First-principles data

Nb-W-Ir-Pt compound NbW5IrPt (Pmm2, No. 25) by revPBE (remark: doubtful: it includes the strain energy of another functional's geometry) → heat of formation -0.06 eV per atom
AlBN2 (Cmm2, No. 35) by PET-OMAD-S (machine-learned potential) (remark: doubtful: it includes the strain energy of another functional's geometry) → heat of formation -0.85 eV per atom
Cu2SbI (P3m1, No. 156) by PBE+D4 → heat of formation 0.02 eV per atom
Mg2TiHfO6 (R3) by MACE-MPA-0 (machine-learned potential) → heat of formation -3.22 eV per atom
In2ScAlN4 (indium scandium aluminum nitride) (P3m1, No. 156) by LDA (remark: doubtful: it includes the strain energy of another functional's geometry) → heat of formation -0.96 eV per atom
Sn2HfRuO6 (C2/m) by MACE-MPA-0 (machine-learned potential) → heat of formation -1.86 eV per atom
ReSnTe4 (P3m1) by r2SCAN+rVV10 (remark: doubtful: it includes the strain energy of another functional's geometry) → heat of formation 0.13 eV per atom
YMgGe (yttrium magnesium germanide) (Cmcm, No. 63) by MACE-MPA-0 (machine-learned potential) → heat of formation -0.59 eV per atom
KCuH2O2 (C2, No. 5) by PBEsol+D3(BJ) → heat of formation -1.00 eV per atom
Pb3SiGe4 (P3m1, No. 156) by PET-OMat-S (machine-learned potential) → heat of formation 0.27 eV per atom
LaLuNb2O8 (I-4) by AM05 → heat of formation -3.25 eV per atom
GaScN2 (gallium scandium nitride) (P3m1, No. 156) by PBEsol → heat of formation -1.16 eV per atom
Rh-Ir-Al compound RhIrAl2 (P4/mmm, No. 123) by SevenNet-0 (machine-learned potential) → heat of formation -1.02 eV per atom
CsNaSeO4 (P-3m1, No. 164) by MACE-MPA-0+D3(BJ) (machine-learned potential) → heat of formation -1.52 eV per atom
Ag3AsO4 (P-43n, No. 218) by PBEsol → heat of formation -0.55 eV per atom [measured: formation enthalpy = -634.29 kJ/mol (298.15 K)]
Sb2Se3 (C2/m, No. 12) by PET-OMat-S+D3(BJ) (machine-learned potential) → heat of formation -0.24 eV per atom [measured: Sb2Se3 (orthorhombic, Pnma): formation enthalpy = -127.6 kJ/mol (298 K)]
Pd-Au-Cd-Zn compound PdAu2CdZn4 (R-3m, No. 166) by PET-OMat-S (machine-learned potential) → heat of formation -0.24 eV per atom
ZrMoN2 (zirconium molybdenum nitride) (P-6m2, No. 187) by PBE (remark: doubtful: it includes the strain energy of another functional's geometry) → heat of formation -0.86 eV per atom
PdPtI4 (palladium platinum iodide) (Pc, No. 7) by PBEsol → heat of formation -0.40 eV per atom
Mg3ZnO4 (magnesium zinc oxide) (P-6m2, No. 187) by r2SCAN → heat of formation -2.63 eV per atom
Ge5S2Se3 (Immm, No. 71) by MACE-MPA-0 (machine-learned potential) → heat of formation -0.21 eV per atom
Sc4Te2Se (R-3m, No. 166) by PBE → heat of formation -1.06 eV per atom
LiTi2Te4 (Fd-3m) by MACE-MPA-0 (machine-learned potential) → heat of formation -0.75 eV per atom
Li5Co5B2 (lithium cobalt boride) (F-43m, No. 216) by PBE → heat of formation 0.30 eV per atom
Hg3S2Se (P3m1, No. 156) by SevenNet-l3i5 (machine-learned potential) → heat of formation -0.16 eV per atom
SnGeSe2 (Cmc21) by optB88-vdW → heat of formation -0.41 eV per atom
Na2TaNbO6 (sodium tantalum niobium oxide) (R3, No. 146) by SevenNet-0 (machine-learned potential) → heat of formation -2.57 eV per atom
Ru2FePb (Fm-3m) by r2SCAN (remark: doubtful: it includes the strain energy of another functional's geometry) → heat of formation 0.28 eV per atom
Pd-Co compound PdCo2 (P63/mmc, No. 194) by PBEsol → heat of formation 0.23 eV per atom
CrNO4 (Cmcm, No. 63) by LDA (remark: doubtful: it includes the strain energy of another functional's geometry) → heat of formation -1.14 eV per atom
GaBiO4 (gallium bismuth oxide) (P3121, No. 152) by LDA (remark: doubtful: it includes the strain energy of another functional's geometry) → heat of formation -1.07 eV per atom
Th-Sn compound Th5Sn3 (P63/mcm, No. 193) by r2SCAN+D3(BJ)+SOC (remark: doubtful: it includes the strain energy of another functional's geometry) → heat of formation -0.58 eV per atom [measured: formation enthalpy = -510.4 kJ/mol, or -0.6612 eV/atom (298 K, direct synthesis calorimetry)]